[hybrid DFT (HSE06)] cubic Ni₄O₈SiTi (F4̄3m): total magnetic moment per atom = 0.57 Bohr magnetons per atom
[DFT-PBEsol] tetragonal Ge₂Pd₂Sr (I4/mmm): average volume per atom = 19.4 Å^3/atom
[DFT-PBEsol] trigonal LaN₃Y₂ (P3̄m1), C_N defect (next to 3 La and 3 Y), 1 in 12: a-axis lattice constant = 3.524 angstrom, unit cell dimension c = 8.727 angstrom, average distance from the dopant site to its 6 nearest neighbors = 2.553 angstrom, relative change in volume per atom = 0.775 %
[DFT (r2SCAN)] GeSiO4 (Cmmm): calculated min. direct gap = 3.969 eV
[DFT-PBEsol] osbornite (titanium nitride), substitutional vanadium on the titanium site, 1 in 16: DOS near EF (about ±0.4 eV) = 0.424 states/eV per atom
[PBE0@PBE] monoclinic MoSTe (Cm), neutral V_S defect (site 2 of 3), 27-atom cell: calculated maximum gap around the Fermi energy = 1.408 eV, calculated ε(lowest unoccupied) − ε(highest occupied) = 1.408 eV
[DFT-PBE] orthorhombic CoNi₂Si₆ (Immm), (100) surface plane, 7.6 Å film: vacuum work function = 4.89 eV
[PBE+D3(BJ)] trigonal S₂Se₂TiZr (P3m1), neutral V_S defect (next to 3 Zr), under -3% of biaxial strain in the (0001) plane, 24-atom cell (remark: doubtful): total spin magnetic moment of the cell = 0.121 μB, largest local spin magnetic moment μ_spin = 0.017 μB
[rev-vdW-DF2] tetragonal CuO₄Sn₃ (P4mm): a-axis lattice constant = 3.847 angstrom, unit cell dimension c = 9.006 angstrom
[DFT (LDA)] tetragonal ordered In₀.₅Ga₀.₅Se (P4/mmm), neutral V_Se defect (next to 2 Ga and 4 In), 32-atom cell: DOS near EF (about ±0.4 eV) = 0.332 states/eV per atom
[DFT-PBEsol] alpha-Ga2O3 (R-3c), (0001) surface, 9.0 Å film: average nearest-neighbor distance = 1.879 angstrom, film thickness measured between the outermost atomic centers = 6.853 angstrom, shortest interatomic distance = 1.780 angstrom
[DFT-PBEsol] orthorhombic BGaNSb (Pmn2₁): ΔEf = 0.01 eV atom⁻¹
[DFT-PBEsol] orthorhombic C₂Ge₂Si₃Sn (Pmm2), Bi_Ge defect (2-fold site), under +3% of biaxial strain in the (001) plane (on the ordered crystal's own axes), 25% Bi: DOS near EF (about ±0.4 eV) = 0.216 states/eV per atom
[DFT-PBEsol] alpha-LiAlO2 (R-3m): a-axis lattice constant = 2.805 angstrom, unit cell dimension c = 14.20 angstrom, theoretical density = 3.393 g/cm3, average nearest-neighbor distance = 1.963 angstrom, shortest interatomic distance = 1.917 angstrom [expt.: a = 2.799, c = 14.18 Å (α), density 3.41 g/cm³ (α)]
[HSE06@PBE] orthorhombic Ta₂O₅ (tantalum pentoxide) (Pmmn): calculated min. direct gap = 4.545 eV [expt.: Ta2O5 (Amm2): band gap 4.0 eV (powder, diffuse reflectance)]
[DFT-PBEsol] monoclinic Cd₄HgMgS₆ (Cm): orientationally averaged effective hole mass (harmonic average) = 0.346 m_e
[DFT-PBEsol] GaAl3PAs3 (Pm), neutral Al-on-P antisite, 32-atom cell (remark: doubtful: the moment doesn't fit the electron count, so bands are partly filled on this k-mesh): total spin magnetic moment of the cell = 1.853 μB, largest local spin magnetic moment μ_spin = 0.173 μB
[DFT-PBE] monoclinic N₃Nb₂Ta (Cm), (010) surface plane, 4.4 Å film: calculated band gap Eg = 0.00 eV
[r2SCAN+rVV10] scotlandite (lead sulfite), (010) surface plane, 8.0 Å film (remark: doubtful: it includes the strain energy of another functional's geometry): surface energy = 0.64 J m⁻²
[DFT-PBE] ordered W₀.₅Mo₀.₅S₂, freestanding sheet: CBM depth below vacuum = 4.12 eV
[DFT-PBE] tetragonal GeNiPd (P4/nmm), (100) surface plane, 9.1 Å film: surface energy = 1.43 J m⁻²
[PBE+D4] orthorhombic HILi₂O (Pnma), (001) surface plane, 13.0 Å film (remark: doubtful: it includes the strain energy of another functional's geometry): surface energy = 0.28 J m⁻²
[PBE+D3(BJ)] monoclinic S₂Se₂VZr (Pm), freestanding sheet, 1 layer: cleaving energy = 0.52 J m⁻²
[DFT (LDA)] MgNSe3, neutral Se-on-Mg antisite in a sheet, 30-atom cell (remark: doubtful): vacuum work function = 5.20 eV